Q: What does r²SCAN give for trigonal TiSiC2 (space group P3m1) (+3% strain applied along the [1-100] axis)?
A: The mean transverse normal strain is -0.654 %.

As measured, unstrained SiC (β (cubic, 3C), F-43m) has a band gap of 2.3 eV.
Q: What does HSE06@PBE give for zinc-blende SiC (biaxially strained by +2.25% in the (110) plane, cell otherwise fixed)?
A: The calculated band-gap energy is 2.15 eV.

Task: estimate the PBEsol result for orthorhombic HfSn2SiO8 (space group Cmmm).
Answer: static εr 21.5

Task: estimate the PBE result for HfZrSi2O8 (space group I-4m2) (-1% biaxial strain in the (110) plane).
Answer: calculated min. direct gap 5.031 eV

Task: estimate the PBE result for orthorhombic BC2N (space group P222_1) (-0.8% (010) biaxial strain).
Answer: lowest zone-centre optic mode frequency (negative when imaginary) 691.4 1/cm and average ε∞ 5.626

Q: What does PBE give for orthorhombic BaSrZrTiO6 (space group Pmmm) (ε = -2.4% along [010], all other strain components zero)?
A: The E_strain is 7.834 meV/atom and the stress along the uniaxial loading direction (positive for tension) is -7.418 GPa.

Task: estimate the HSE06 result for a 2D slab of WSeTe (remark: doubtful).
Answer: ionisation energy 4.94 eV

Task: estimate the RPBE+D3 result for trigonal Mg2Hg4Se3Te3 (space group P3m1).
Answer: calculated band-gap energy 0.00 eV

In the lab, Na2WO4 (Fd-3m) shows a volume of 13.59 Å³/atom (298 K, diffraction).
Q: What does PBEsol give for cubic Na2WO4 (space group Fd-3m)?
A: The atomic volume is 13.6 Å³ per atom.

Task: estimate the PBE result for InBi2FeO6 (space group R3) (remark: doubtful).
Answer: harmonic average of the effective mass of holes over crystal directions 1.930 m₀

Task: estimate the PET-OMat-S (machine-learned potential) result for cubic CuRuCoNi (space group F-43m).
Answer: ΔHf 0.28 eV per atom

In experiments on unstrained In2S3 (β, I41/amd), the band gap is 2.0 eV (direct).
Task: estimate the HSE06@PBE result for rhombohedral In2S3 (space group R-3m) (biaxially strained by +1.5% in the (0001) plane, cell otherwise fixed).
Answer: calculated band-gap energy 1.24 eV

Task: estimate the PET-MAD-S 1.6 (machine-learned potential) result for Nb2SeS (space group P-6m2).
Answer: lowest zone-centre optic mode frequency (negative when imaginary) 135.3 1/cm

In the lab, HfSiO4 (amorphous) shows a band gap of 6.0 eV.
Q: What does HSE06@PBE give for tetragonal HfSiO4 (space group P-42_1m)?
A: The calculated band-gap energy is 5.08 eV.

Q: What does PET-OMat-S (machine-learned potential) give for rhombohedral Ga3Al2PAs4 (space group R3m)?
A: The ΔHf is -0.40 eV per atom.

Task: estimate the PBE result for orthorhombic InAuO (space group Cmme) (-0.75% (001) biaxial strain) (remark: doubtful).
Answer: average DOS within approximately ±0.2 eV of the Fermi level 0.071 states/eV per atom